Calculated properties

Q: What does PBE give for AgBiGe2P4 in I-4 (+1% equibiaxial strain in (001))?
A: The lattice constant a is 6.054 Å, the lattice constant c is 10.52 Å, the density is 5.050 g/cm³, the mean distance to the nearest neighbour is 2.444 Å, the shortest distance from P to its first shell of neighbours is 2.363 Å and the longest distance from P to its first shell of neighbours is 2.815 Å.

Q: What does HSE06@PBE give for InGa2P3 in P3m1 (+1.5% biaxial strain in the (0001) plane, other dimensions held)?
A: The calculated band gap is 1.64 eV.

Q: What does LDA give for K3As (tripotassium arsenide) in P6_3/mmc?
A: The shear modulus (Hill average) is 9.27 GPa, the Young's modulus (Hill average) is 23.85 GPa, the elastic constant C11 is 34.59 GPa, the elastic constant C12 is 16.33 GPa, the elastic constant C13 is 6.47 GPa and the elastic constant C33 is 40.10 GPa.

Experiment gives unstrained Cu2O (Pn-3m) a hole mass of 0.58 m_e (cyclotron resonance).
Task: estimate the LDA result for Cu2O in Pn-3m (+1.5% shear strain between [001] and [110]).
Answer: hole mass (harmonic mean over directions) 0.428 m_e

Q: What does PBEsol give for InAlN2 in Cm (+1.2% equibiaxial strain in (100))?
A: The energy relative to the unstrained cell is 3.323 meV/atom and the mean in-plane stress, positive in tension is 3.755 GPa.

Q: What does revPBE give for Bi2FeAlO6 in P4/mmm?
A: The density of states within about 0.2 eV of the Fermi level is 0.323 states/eV per atom and the spin polarisation near the Fermi level is -57.20 %.

Task: estimate the PBE result for Pd2Pt3 in R-3m.
Answer: density 17.16 g/cm³, mean distance to the nearest neighbour 2.788 Å, lattice constant a 2.788 Å, lattice constant c 34.41 Å and mean distance from the Pt site to its 12 nearest neighbours 2.797 Å

Q: What does MACE-MPA-0 (machine-learned potential) give for Mg2GeO2S2 in Cm?
A: The volume is 15.7 Å³/atom.

In the lab, GaAl2N3 (alloy, P63mc) shows a band gap of 4.87 eV (film, optical transmittance and reflectance).
Q: What does HSE06@PBE give for GaAl2N3 in Immm (uniaxial [100] strain of +1.6%, laterally clamped)?
A: The calculated band gap is 3.90 eV.

Task: estimate the TPSS result for InAlPAs in Pmn2_1 (remark: doubtful: it includes the strain energy of another functional's geometry).
Answer: formation energy -0.36 eV/atom

Q: What does HSE06 give for HfZr2TiO8 in Cmm2 (-4.5% biaxial strain in the (001) plane)?
A: The calculated band gap is 4.48 eV.

Task: estimate the HSE03 result for ScInAl2N4 in P2/m.
Answer: calculated band gap 2.87 eV

Task: estimate the PBEsol result for Pb2ZrTiO6 (lead zirconate titanate 50/50) in P4/mcc.
Answer: formation energy -2.47 eV/atom

Q: What does rVV10 give for WTiS2Te2 in P3m1?
A: The density is 6.627 g/cm³, the mean distance to the nearest neighbour is 2.566 Å, the lattice constant a is 3.476 Å, the lattice constant c is 13.19 Å and the mean distance from the Ti site to its 6 nearest neighbours is 2.625 Å.

Task: estimate the r2SCAN result for MnFe3B4 in Pm (+1% biaxial strain in the (001) plane).
Answer: calculated band gap 0.00 eV

Task: estimate the PBE result for HfGeO4 (hafnium germanate) in P-42_1m (keeping the HfTiO4 lattice).
Answer: calculated smallest direct gap 1.869 eV

Q: What does LDA give for SrTaO2Se in P4/mmm (remark: without LO-TO splitting)?
A: The highest zone-center phonon frequency is 511 cm-1.

Task: estimate the PBEsol result for GeSi3 in Cmcm (+1.5% uniaxial deformation along [001]).
Answer: volume 20.9 Å³/atom

Q: What does EAM (force field) give for CuCo2Ni3 in C2/m?
A: The lowest optical phonon at the zone centre (negative if imaginary) is 160.3 cm⁻¹.

Q: What does PBEsol give for zabuyelite (dilithium carbonate) in C2/c (+0.8% equibiaxial strain in (001))?
A: The longest distance from O to its first shell of neighbours is 1.302 Å and the strain normal to the (001) plane is -1.357 %.

Task: estimate the PBEsol result for Ti3MoSi4 in Pmmm (-1.5% biaxial strain in the (010) plane) (remark: without LO-TO splitting).
Answer: highest zone-center phonon frequency 434 cm-1

Q: What does EAM (force field) give for Ni3Fe in C2/m (+0.5% equibiaxial strain in (001))?
A: The energy relative to the unstrained cell is 0.367 meV/atom and the mean in-plane stress, positive in tension is 1.046 GPa.

Q: What does r2SCAN give for Zr5C2N3 in C2/m (+0.75% uniaxial deformation along [100])?
A: The volume is 12.5 Å³/atom.

Q: What does r2SCAN+rVV10 give for MgZnO2 in Imma (remark: doubtful: it includes the strain energy of another functional's geometry)?
A: The energy relative to the R-3m order is -1.062 meV/atom.

In the lab, Hf (P63/mmc) shows a Young's modulus of 141 GPa (97.0 wt% Hf, 2.8 wt% Zr). In the lab, Hf (hcp, P63/mmc) shows a shear modulus of 56 GPa.
Task: estimate the PBEsol result for fcc hafnium metal.
Answer: density of states within about 0.2 eV of the Fermi level 1.425 states/eV per atom, mean Fermi velocity 4.781 10⁵ m/s, shear modulus (Hill average) 47.50 GPa, Young's modulus (Hill average) 124.5 GPa, elastic constant C11 148.0 GPa and elastic constant C12 90.27 GPa

Q: What does r2SCAN+rVV10 give for SnReS4 in P2/m (at 4 gigapascals)?
A: The lattice constant a is 5.241 Å, the lattice constant b is 3.339 Å, the lattice constant c is 6.426 Å, the density is 6.405 g/cm³, the mean distance to the nearest neighbour is 2.404 Å and the shortest distance from Sn to its first shell of neighbours is 2.569 Å.

Q: What does r2SCAN give for CaLuCrO4 in Cmcm?
A: The largest spin moment on one atom is 2.730 μB.

Task: estimate the optB86b-vdW result for half-Heusler HfNiSi (+0.75% uniaxial deformation along [001]).
Answer: calculated smallest direct gap 1.081 eV

Task: estimate the PBEsol result for FeB-type titanium monosilicide in Pnma (+0.5% uniaxial deformation along [010]).
Answer: lowest optical phonon at the zone centre (negative if imaginary) 171.3 cm⁻¹

Q: What does r2SCAN give for TiReS4 in P-6m2?
A: The density of states within about 0.2 eV of the Fermi level is 0.683 states/eV per atom.

Task: estimate the PBEsol result for SnSiGe2 in P6_3mc (-1.6% equibiaxial strain in (0001)).
Answer: lattice constant a 4.057 Å, lattice constant c 13.65 Å, density 4.986 g/cm³, mean distance to the nearest neighbour 2.463 Å, shortest distance from Ge to its first shell of neighbours 2.420 Å and longest distance from Ge to its first shell of neighbours 2.630 Å

Q: What does HSE06 give for spinel Mg2VO4 (ferromagnetic)?
A: The largest spin moment on one atom is 1.086 μB.